Computed values

formula & space group & functional & V/N [Å³ per atom] & measured \\
\hline
Ag1 Al6 La1 & P4/mmm & r2SCAN & 20 & - \\
HgGa4Sb4Te & R3m & r2SCAN+rVV10 & 30 & - \\
Ni6 Sb1 Te2 & I-4m2 & r2SCAN+rVV10 & 16 & - \\
O4 Sn3 & P4$_2$/mbc & r2SCAN & 17 & - \\
P2Te3 & R-3m & r2SCAN+D4 & 26 & - \\
parawollastonite (CaSiO$_3$) & P2$_1$/c & r2SCAN & 13 & volume 13.25 Å³/atom (diffraction) \\
Ni2O3 & R-3c & r2SCAN & 9 & - \\
Rb2CdO2 & Pbcn & r2SCAN+rVV10 & 21 & - \\
Na4Cu3FeO8 & P2/m & r2SCANh & 11 & - \\
Be(OH)2 & P212121 & r2SCAN & 7 & volume 7.38 Å³/atom (diffraction) \\
Hg1 Th2 & I4/mcm & r2SCAN+rVV10 & 29 & volume 29.13 Å³/atom (diffraction) \\
Cl1 S4 Sb3 & C2/m & HSE06 & 30 & - \\